DFT results

1. LiCuMn4S8 (space group F-43m): SevenNet-l3i5 (machine-learned potential) (remark: without LO-TO splitting) highest phonon wavenumber at q = 0 (without LO–TO splitting) 442 cm^-1
2. Pr2TiCoO6 (space group Fm-3m): SevenNet-l3i5 (machine-learned potential) (remark: without LO-TO splitting) highest phonon wavenumber at q = 0 (without LO–TO splitting) 777 cm^-1
3. Ga3Al2N2As3 (space group Imm2): PET-MAD-S 1.6 (machine-learned potential) (remark: without LO-TO splitting) highest phonon wavenumber at q = 0 (without LO–TO splitting) 698 cm^-1
4. CdCl2-type NiCl2, +2% biaxial strain parallel to (0001), zero out-of-plane strain: DFT (LDA) (remark: without LO-TO splitting) highest phonon wavenumber at q = 0 (without LO–TO splitting) 277 cm^-1
5. Cs5LiS6 (space group Amm2): SevenNet-0+D3(BJ) (machine-learned potential) (remark: doubtful: it relaxed to a cell whose proportions differ from the given one's by over 8%; without LO-TO splitting) highest phonon wavenumber at q = 0 (without LO–TO splitting) 509 cm^-1
6. RuNiCoAl2 (space group I4mm): MACE-MPA-0 (machine-learned potential) (remark: without LO-TO splitting) highest phonon wavenumber at q = 0 (without LO–TO splitting) 343 cm^-1
7. CdI2, nanosheet: PBEsol+D3 (remark: without LO-TO splitting) highest phonon wavenumber at q = 0 (without LO–TO splitting) 161 cm^-1
8. TiNb3O8 (space group P2/m): PET-OMat-S (machine-learned potential) (remark: without LO-TO splitting) highest phonon wavenumber at q = 0 (without LO–TO splitting) 657 cm^-1
9. ordered Mg0.25Zn0.75S (space group P3m1), +1.5% (0001) biaxial strain: r²SCAN+D3(BJ) (remark: without LO-TO splitting) highest phonon wavenumber at q = 0 (without LO–TO splitting) 394 cm^-1
10. ZrO2 (space group P42/nmc): PET-OMat-S (machine-learned potential) (remark: without LO-TO splitting) highest phonon wavenumber at q = 0 (without LO–TO splitting) 621 cm^-1; vs measured: highest zone-centre phonon 648 cm⁻¹ (tetragonal, powder, Raman spectroscopy)
11. willemite-II Si3N4 (space group I-43d), -1% (001) biaxial strain: DFT (PBEsol) (remark: without LO-TO splitting) highest phonon wavenumber at q = 0 (without LO–TO splitting) 932 cm^-1; vs measured: unstrained Si3N4 (beta, P63/m): highest zone-centre phonon 1045 cm⁻¹ (ceramic, 300 K, micro-Raman)
12. Li2PbNAs (space group P4/mmm), -0.5% (001) biaxial strain: DFT (PBE) (remark: without LO-TO splitting) highest phonon wavenumber at q = 0 (without LO–TO splitting) 526 cm^-1
13. ordered Hf0.25Ti0.75Si2 (space group Amm2): PET-OMat-S (machine-learned potential) (remark: without LO-TO splitting) highest phonon wavenumber at q = 0 (without LO–TO splitting) 449 cm^-1
14. ordered Al0.5Ga0.5P (space group P-4m2): PBEsol+D3 (remark: without LO-TO splitting) highest phonon wavenumber at q = 0 (without LO–TO splitting) 442 cm^-1
15. RuPtNi6 (space group Pmm2): PET-OMat-S (machine-learned potential) (remark: without LO-TO splitting) highest phonon wavenumber at q = 0 (without LO–TO splitting) 261 cm^-1
16. rock salt SrTe (space group Fm-3m): DFT (r2SCAN) (remark: without LO-TO splitting) highest phonon wavenumber at q = 0 (without LO–TO splitting) 117 cm^-1
17. Mg2GeSiO6 (space group R3): MACE-MPA-0 (machine-learned potential) (remark: without LO-TO splitting) highest phonon wavenumber at q = 0 (without LO–TO splitting) 713 cm^-1
18. MgZn3O4 (space group P3m1): DFT (PBE) (remark: without LO-TO splitting) highest phonon wavenumber at q = 0 (without LO–TO splitting) 571 cm^-1
19. InGaSeTe (space group P-6m2), uniaxially strained by +3.6% along [11-20]: PBE+D3(BJ) (remark: without LO-TO splitting) highest phonon wavenumber at q = 0 (without LO–TO splitting) 270 cm^-1
20. InC (space group Fm-3m): MACE-MPA-0 (machine-learned potential) (remark: without LO-TO splitting) highest phonon wavenumber at q = 0 (without LO–TO splitting) 235 cm^-1
21. Cd2AsCl (space group P3m1): CHGNet 0.3.0 (machine-learned potential) (remark: without LO-TO splitting) highest phonon wavenumber at q = 0 (without LO–TO splitting) 153 cm^-1
22. CaSnO2 (space group P4mm): PBEsol+D3(BJ) (remark: doubtful: it relaxed to a cell whose proportions differ from the given one's by over 8%; without LO-TO splitting) highest phonon wavenumber at q = 0 (without LO–TO splitting) 441 cm^-1
23. PdFe5 (space group P-6m2): EAM (force field) (remark: without LO-TO splitting) highest phonon wavenumber at q = 0 (without LO–TO splitting) 251 cm^-1
24. ordered GaP0.5As0.5 (space group R3m): GFN1-xTB (tight binding) (remark: without LO-TO splitting) highest phonon wavenumber at q = 0 (without LO–TO splitting) 328 cm^-1
25. V2O5 (space group R-3m): DFT (PBEsol) (remark: doubtful: it relaxed to a cell whose proportions differ from the given one's by over 8%; without LO-TO splitting) highest phonon wavenumber at q = 0 (without LO–TO splitting) 1050 cm^-1; vs measured: V2O5 (layered V2O5 (PDF 41-1426), Pmmn): highest zone-centre phonon 996 cm⁻¹ (powder, operando Raman spectroscopy)
26. Na3PSe4 (space group I-43m), on the lattice of Na3SbSe4: DFT (LDA) (remark: without LO-TO splitting) highest phonon wavenumber at q = 0 (without LO–TO splitting) 398 cm^-1
27. ordered Ta0.5Nb0.5P (space group P3m1): PET-MAD-S 1.6 (machine-learned potential) (remark: without LO-TO splitting) highest phonon wavenumber at q = 0 (without LO–TO splitting) 444 cm^-1
28. FeSi-type RuSi: DFT (PBE) (remark: without LO-TO splitting) highest phonon wavenumber at q = 0 (without LO–TO splitting) 434 cm^-1
29. PbSi2C3 (space group P3m1), 1.5 GPa: DFT (PBEsol) (remark: without LO-TO splitting) highest phonon wavenumber at q = 0 (without LO–TO splitting) 877 cm^-1
30. L12 LaPd3 (space group Pm-3m): DFT (PBE) (remark: without LO-TO splitting) highest phonon wavenumber at q = 0 (without LO–TO splitting) 147 cm^-1
31. chalcopyrite AgGaS2 (space group I-42d): PET-OMat-S (machine-learned potential) (remark: without LO-TO splitting) highest phonon wavenumber at q = 0 (without LO–TO splitting) 333 cm^-1; vs measured: highest zone-centre phonon 368 cm⁻¹ (a transverse E mode)
32. anatase TiO2 (space group I41/amd), at 3 GPa: DFT (PBEsol) (remark: without LO-TO splitting) highest phonon wavenumber at q = 0 (without LO–TO splitting) 632 cm^-1; vs measured: TiO2 (anatase, I41/amd) at ambient pressure: highest zone-centre phonon 639 cm⁻¹ (powder, Raman)